Compound  Symmetry  Method  Shear modulus of elasticity [GPa]  Elastic modulus [GPa]  observed
K5Ni6O12  P1, triclinic  r²SCAN+U  22  57  -
MgGeP2  P-4m2  r2SCAN  34  88  -
cubic perovskite SrTcO3  -  r2SCAN  96  246  -
GaN  P63cm, hexagonal  r2SCAN  51  123  GaN (P63mc): shear modulus 123 GPa (isotropic average of measured elastic constants), Young's modulus 294 GPa
LiYTi2O6  Pmc21, orthorhombic  r2SCAN  79  202  -
Y5Bi3O12  Im-3m  r2SCAN  50  130  -
BaGa2H  P3m1, trigonal  PBEsol  35  82  -
CrO2  P-31m, trigonal  r²SCAN+U  120  304  -
BiSn4PTe4  Pnma, orthorhombic  r2SCAN  12  31  -
pyrite-type MnSe2  -  r2SCAN  32  82  -
CsIrTaO6  Imma, orthorhombic  r2SCAN  80  198  -
Li2MgTa2Nb2O8  Pm, monoclinic  r2SCAN  120  293  -